Calculated properties

FeIn<sub>2</sub>S<sub>4</sub> (I-4, No. 82) was studied in HSE06, where its maximum local spin moment equals 3.474 μ_B.
Within MACE-MPA-0+D3(BJ) (machine-learned potential), LiIrS<sub>2</sub> (P-3m1, No. 164) is found to have a G<sub>VRH</sub> of 42.53 GPa, an aggregate Young's modulus Y (VRH) of 106.2 GPa, an elastic stiffness constant C<sub>11</sub> of 207.6 GPa, an elastic stiffness constant C<sub>12</sub> of 81.11 GPa, an elastic stiffness constant C<sub>13</sub> of 41.64 GPa and an elastic stiffness constant C<sub>33</sub> of 53.56 GPa.
Within HSE06, SrTiH4 (R-3m) is found to have an elastic stiffness constant C<sub>33</sub> of 184.9 GPa, an elastic stiffness constant C<sub>44</sub> of 53.72 GPa, a Poisson's ratio from the Hill-averaged bulk and shear moduli of 0.250, a longitudinal acoustic velocity (polycrystalline average) of 6.009 km s⁻¹, an aggregate shear-wave velocity V<sub>S</sub> of 3.469 km s⁻¹ and a Debye temperature Θ<sub>D</sub> from the average sound velocity of 522.8 K.
BeO (P4<sub>2</sub>/mnm, No. 136) was studied in r2SCANh, where its calculated electronic band gap equals 9.05 eV. As measured, BeO (bromellite, P63mc) has a band gap of 10.2 eV.
Within r2SCAN, CdIn2O4 (R3m) is found to have a G<sub>VRH</sub> of 46.32 GPa, an aggregate Young's modulus Y (VRH) of 125.8 GPa, an elastic stiffness constant C<sub>11</sub> of 223.2 GPa, an elastic stiffness constant C<sub>12</sub> of 116.1 GPa and an elastic stiffness constant C<sub>13</sub> of 106.8 GPa.
Se (R-3m, No. 166) (at 2 GPa) was studied in r2SCAN+D4, where its atomic volume equals 24.6 Å3/atom. In the lab, Se (P21/c) at ambient pressure shows a volume of 28.47 Å³/atom (173 K, diffraction).
Within HSE06, CoNiP (P4/nmm, No. 129) (-3% biaxial strain in the (100) plane) (remark: doubtful: the average over energy may be far from the value at the Fermi level itself, and can even change the other way) is found to have an average DOS within approximately ±0.2 eV of the Fermi level of 0.074 states/eV per atom.
AgCu<sub>3</sub>Au<sub>3</sub> (I4mm, No. 107) was studied in HSE06, where its atomic volume equals 15.2 Å3/atom.
inverse perovskite Sr<sub>3</sub>GeO (Pnma, No. 62) was studied in r2SCAN, where its longest Ge–neighbour distance in the first coordination sphere equals 3.555 Å.
Within r2SCAN, CoAu<sub>3</sub> (Pm-3m, No. 221) (remark: not the ground state) is found to have a B<sub>0</sub> of 153 GPa.
B<sub>2</sub>Al<sub>5</sub>P<sub>7</sub> (R3m, No. 160) (at 4 GPa) was studied in PBEsol, where its hole effective mass (harmonic mean over directions) equals 0.367 m_e.
MnCoCu₂Te₄ (P4̄2m, no. 111) was studied in PET-OMat-S (machine-learned potential), where its atomic volume equals 24.4 Å3/atom.
Hf<sub>2</sub>TaTiCr<sub>8</sub> (P-4m2, No. 115) was studied in PBEsol (remark: without LO-TO splitting), where its maximum zone-center phonon frequency (no LO-TO splitting) equals 394 cm^-1.
Within r2SCAN+D3(BJ), ZnSnO<sub>3</sub> (P4/mbm, No. 127) is found to have an average electron effective mass of 0.19 m_e.
Within PET-OMAD-S (machine-learned potential), KRhS<sub>2</sub> (R3m, No. 160) is found to have a B<sub>0</sub> of 70 GPa.
Within rSCAN, TlAlPo<sub>2</sub> (I4/mcm, No. 140) (+4.5% biaxial strain in the (001) plane) is found to have an atomic volume of 36.5 Å3/atom.
Within HSE06, Ga<sub>4</sub>SiC<sub>4</sub> (P6<sub>3</sub>mc, No. 186) (+0.75% biaxial strain in the (0001) plane) is found to have a cell length a of 3.324 Å, a c-axis lattice parameter of 22.61 Å, a density ρ of 5.450 g/cm³, a mean nearest-neighbour distance of 1.971 Å, a shortest C nearest-neighbour distance of 1.882 Å and a longest C–neighbour distance in the first coordination sphere of 2.178 Å.
Within PBEsol, Ga<sub>4</sub>AlN<sub>2</sub>As<sub>3</sub> (Imm2, No. 44) is found to have a B<sub>0</sub> of 100 GPa.
Within PBEsol, CsCoO<sub>2</sub> (Fd-3m, No. 227) is found to have an average DOS within approximately ±0.2 eV of the Fermi level of 0.553 states/eV per atom, a spin polarisation of the electronic states near the Fermi level of -62.09 % and a maximum local spin moment of 1.250 μ_B. Measurements on CsCoO2 (Cmce) find an ordered moment of 2.628 μB (for Co, 300 K, neutron powder diffraction).
Within r2SCAN, Sc<sub>6</sub>SnGeO<sub>4</sub> (C2/m, No. 12) is found to have a ΔE<sub>f</sub> of -2.26 eV per atom.
Within PBEsol, CrSO<sub>6</sub> (P4/mmm, No. 123) is found to have a magnetization M of 0.16 μB per atom.
Mg<sub>3</sub>Pb<sub>4</sub>S<sub>3</sub>Se<sub>4</sub> (R3m, No. 160) (+1.12% shear strain between [11-20] and [0001]) was studied in LDA, where its calculated electronic band gap equals 0.24 eV.
V3FeAl2C2 (P3m1) (+2% biaxial strain in the (0001) plane) was studied in LDA, where its magnetization M equals 0.22 μB per atom.
Within r2SCAN, CaPb<sub>2</sub>Hf<sub>3</sub>O<sub>9</sub> (Cmmm, No. 65) (at 1.5 GPa) is found to have an atomic volume of 13.7 Å3/atom.
Within HSE06, RbMg<sub>4</sub>Sb<sub>3</sub> (P4/mmm, No. 123) is found to have a cell length a of 4.713 Å, a c-axis lattice parameter of 11.31 Å, a density ρ of 3.621 g/cm³ and a mean nearest-neighbour distance of 2.991 Å.
Al3CdBi (P21/m) was studied in PBEsol, where its wavenumber of the lowest-lying optical phonon at the Brillouin zone centre (negative if imaginary) equals 29.24 cm^-1.
Cd<sub>4</sub>HgSe<sub>5</sub> (I4/mmm, No. 139) was studied in r2SCAN, where its average DOS within approximately ±0.2 eV of the Fermi level equals 0.254 states/eV per atom.
ScZr<sub>2</sub>As (Cmcm, No. 63) was studied in MACE-MPA-0 (machine-learned potential) (remark: without LO-TO splitting), where its maximum zone-center phonon frequency (no LO-TO splitting) equals 207 cm^-1.
Within PBEsol, Sc<sub>3</sub>Mn<sub>2</sub>IrSnGe<sub>2</sub> (Amm2, No. 38) (+4.5% uniaxial strain along [010], other dimensions held) is found to have an average DOS within approximately ±0.2 eV of the Fermi level of 0.711 states/eV per atom, a spin polarisation of the electronic states near the Fermi level of -27.05 %, a maximum local spin moment of 2.933 μ_B and an axial stress under uniaxial loading (tensile positive) of 5.811 GPa.
Mg<sub>2</sub>Zn<sub>4</sub>Se<sub>5</sub>S (P1, No. 1) was studied in PET-OMat-S (machine-learned potential), where its G<sub>VRH</sub> equals 23.31 GPa, its aggregate Young's modulus Y (VRH) equals 60.99 GPa, its Poisson's ratio from the Hill-averaged bulk and shear moduli equals 0.308, its longitudinal acoustic velocity (polycrystalline average) equals 4.458 km s⁻¹, its aggregate shear-wave velocity V<sub>S</sub> equals 2.347 km s⁻¹ and its Debye temperature Θ<sub>D</sub> from the average sound velocity equals 270.5 K.
Within SCAN, Ga<sub>2</sub>B<sub>4</sub>N<sub>5</sub>P (P3m1, No. 156) is found to have a calculated electronic band gap of 0.00 eV.
Within RPA@r2SCAN, NbNi<sub>2</sub>Al<sub>3</sub> (P4/mmm, No. 123) is found to have a ΔE<sub>f</sub> of -0.53 eV per atom.